Calculated properties

rMS-RPBEl predicts that TiC (#194) (under an applied pressure of 8 GPa) has a volume per atom of 10.5 Å³ per atom. Experiment gives TiC (Fm-3m) at ambient pressure a volume of 10.13 Å³/atom (diffraction).
PET-OMat-S+D3(BJ) (machine-learned potential) predicts that Ag3VSSe3 (#160) has a volume per atom of 26.8 Å³ per atom.
SevenNet-0+D3(BJ) (machine-learned potential) gives Ba2AlNbO6 (#225) a volume per atom of 12.9 Å³ per atom.
BEEF-vdW predicts that MoP (#194) has a volume per atom of 14.6 Å³ per atom. In experiments on MoP (P-6m2), the volume is 14.35 Å³/atom (diffraction).
SevenNet-l3i5 (machine-learned potential) predicts that Ta8BP3 (#89) has a volume per atom of 15.2 Å³ per atom.
MACE-MPA-0 (machine-learned potential) predicts that TaPt2Ni (I4/mmm) (+1% uniaxial strain along [001]) has a volume per atom of 14.9 Å³ per atom.
HSE06+D3 gives α-CF4 (C2/c) (+1% biaxial strain in the (001) plane) a volume per atom of 13.6 Å³ per atom. Experiment gives unstrained CF4 (C2/c) a volume of 13.28 Å³/atom (diffraction).
rVV10 predicts that C6H11Cl3O2 (#14) has a volume per atom of 9.9 Å³ per atom. When it is measured, the volume is 11.32 Å³/atom (223 K, diffraction).
PET-OMAD-S (machine-learned potential) predicts that YGa3Al2N6 (#21) has a volume per atom of 12.0 Å³ per atom.
PET-OMat-S (machine-learned potential) gives α-Ti (P63/mmc) (+0.5% biaxial strain in the (11-20) plane) a volume per atom of 17.4 Å³ per atom. As measured, unstrained Ti (P63/mmc) has a volume of 17.66 Å³/atom (diffraction).
r²SCAN gives AgZn5 (#123) a volume per atom of 14.7 Å³ per atom.
r²SCAN gives Sn4AlC2Se (#187) a volume per atom of 18.7 Å³ per atom.
r²SCAN gives TiV2NiSi2 (#166) (biaxially strained by -4.5% in the (0001) plane) a volume per atom of 14.9 Å³ per atom.
DFT-LDA predicts that Ti3SnN (Cmcm) has a volume per atom of 14.2 Å³ per atom.
r²SCAN predicts that Ag5Al2 (#15) has a volume per atom of 16.6 Å³ per atom.
r2SCAN+D3(BJ) gives 1T-TaS2 (P-3m1) (-1% uniaxial strain along [11-20]) a volume per atom of 19.2 Å³ per atom. As measured, unstrained TaS2 (Fmm2) has a volume of 35.06 Å³/atom (diffraction).
GGA-PBEsol predicts that Ga4Al3As3Sb4 (#160) has a volume per atom of 26.3 Å³ per atom.
PET-OMAD-S (machine-learned potential) gives In3AsSb2 (#164) (uniaxially strained by +1.6% along [0001]) a volume per atom of 25.8 Å³ per atom.
OFR2 gives fcc Ta a volume per atom of 18.3 Å³ per atom. In the lab, Ta (P-421m) shows a volume of 18.34 Å³/atom (diffraction).
SevenNet-0 (machine-learned potential) predicts that Ba4Co2AuZn (#187) has a volume per atom of 39.3 Å³ per atom.
r²SCAN predicts that Ba4CuAgAu2O8 (#139) (under an applied pressure of 2.5 GPa) has a volume per atom of 17.0 Å³ per atom.
rigid-ion Morse (force field) predicts that Sc2TiO5 (Cmcm) (+0.8% biaxial strain in the (001) plane) has a volume per atom of 12.9 Å³ per atom.
GGA-PBEsol gives Ti3Ni4Ge2Si2 (Immm) a volume per atom of 13.1 Å³ per atom.
r²SCAN gives Sm6TaO12 (#148) a volume per atom of 14.3 Å³ per atom.
r2SCAN+rVV10 gives InBi2Se4 (#166) a volume per atom of 27.7 Å³ per atom.
GGA-PBEsol gives Fe3Co2Ga3 (#160) (under an applied pressure of 3 GPa) a volume per atom of 11.2 Å³ per atom.
r²SCAN gives Zr2Co3NiSi4 (C222) a volume per atom of 13.4 Å³ per atom.
MACE-MPA-0 (machine-learned potential) predicts that Sc3TaCo4 (#123) has a volume per atom of 15.0 Å³ per atom.
r²SCAN predicts that Cr5Al (#12) has a volume per atom of 11.8 Å³ per atom.
GGA-PBEsol predicts that MoNb5Co4Ni2 (Imm2) has a volume per atom of 13.7 Å³ per atom.
SCAN+rVV10 gives ZrTe5 (Cmcm) (-1% biaxial strain in the (001) plane) a volume per atom of 33.1 Å³ per atom.
PET-OMAD-S (machine-learned potential) predicts that Ta2NbW5 (Cmmm) has a volume per atom of 16.3 Å³ per atom.